DFT results

When Rb2TiCl6 (Fm-3m) is measured, the volume is 27.13 Å³/atom (diffraction). At the PET-MAD-S 1.6 (machine-learned potential) level, vacancy-ordered double perovskite rubidium hexachlorotitanate(IV) shows an atomic volume of 27.9 Å³/atom.
According to r²SCAN, trigonal C1 Mo3 N3 Ti1 (P3m1, no. 156) (under biaxial strain of -1.6% in the (0001) plane) has an atomic volume of 9.8 Å³/atom.
At the GFN1-xTB (tight binding) level, SnSi2 (Imma) shows an atomic volume of 24.7 Å³/atom.
According to GGA-PBE, trigonal Ag1 Ni1 Pd1 Sn1 (P3m1, no. 156) has an atomic volume of 17.4 Å³/atom.
At the GGA-PBE level, GeSi6C7 (R3m) shows an atomic volume of 10.7 Å³/atom.
According to GGA-PBEsol, B2 AlCo has an atomic volume of 11.2 Å³/atom.
Measurements on TlI (Pm-3m) find a volume of 36.99 Å³/atom (diffraction). At the DFT-LDA level, CsCl-type TlI (Pm-3m) shows an atomic volume of 33.4 Å³/atom.
In experiments on unstrained FeB (Pnma), the volume is 8.23 Å³/atom (300 K, diffraction). According to GGA-PBE, β-FeB (Pnma) (+1% biaxial strain in the (001) plane) has an atomic volume of 8.1 Å³/atom.